First-principles data

inverse spinel cobalt gallate (Imma, orthorhombic) was studied in r2SCAN meta-GGA, where its calculated minimum direct energy gap equals 0.80 eV.

Within r2SCAN meta-GGA, wolframite-type magnesium molybdate (crystal structure from r2SCAN with D4 dispersion) is found to have a clamped-ion dielectric permittivity ε(∞) of 4.50.

Eu₂ZnGe₂OS₆ (P4̄2₁m, tetragonal) was studied in r²SCAN+D3, where its lattice constant a equals 9.314 Å and its unit-cell parameter c equals 6.109 Å. Experimentally, it has a = 9.397, c = 6.159 Å (powder XRD).

Within SCAN, pyrochlore ytterbium titanate is found to have a K_0 of 208 GPa. Experiment gives Yb2Ti2O7 (Fd-3m) a bulk modulus of 219 GPa (high-pressure X-ray diffraction).

orthorhombic ruthenium sesquisilicide was studied in DFT (PBE), where its calculated minimum direct energy gap equals 0.55 eV. Measurements on Ru2Si3 (Pbcn) find a band gap of 0.7 eV (orthorhombic, bulk sample, from intrinsic conduction, high-temperature resistivity).

chalcopyrite TlCuSe₂ was studied in HSE06, corrected for spin-orbit coupling, where its ΔE_f equals -0.32 eV/atom. Experimentally, TlCuSe2 (I-42d) has a formation enthalpy of -97.22 kJ/mol, or -0.2519 eV/atom (298 K, EMF with liquid electrolyte).

Within optB86b-vdW, C15 HfZn₂ is found to have a mean atomic volume of 16.1 Å^3/atom. In the lab, HfZn2 (Fd-3m) shows a volume of 16.34 Å³/atom (diffraction).

francisite (BiCu₃O₂(SeO₃)₂Cl) was studied in r²SCAN+D4, where its mean atomic volume equals 14.6 Å^3/atom. Experimentally, it has a volume of 14.73 Å³/atom (diffraction).

Rb₂Zn₃(SeO₃)₄ (P2₁/c, monoclinic) was studied in DFT (PBE), where its mean atomic volume equals 19.1 Å^3/atom. In the lab, Rb2Zn3(SeO3)4 (P21/c) shows a volume of 17.32 Å³/atom (293 K, diffraction).

Within HSE06 hybrid DFT, Cd12Ge17B8O58 (P-4) (on the r2SCAN structure) is found to have a calculated minimum direct energy gap of 4.00 eV.

Within BEEF-vdW, tetragonal lead titanate is found to have a lattice constant a of 3.856 Å and a unit-cell parameter c of 4.801 Å. In experiments on it, a = 3.899, c = 4.15 Å (298 K, diffraction).

Within LAK, CrF₃ (chromium(III) fluoride) (R3̄c, rhombohedral) is found to have a ΔE_f of -3.30 eV/atom. Experimentally, it has a formation enthalpy of -1110 kJ/mol (298 K).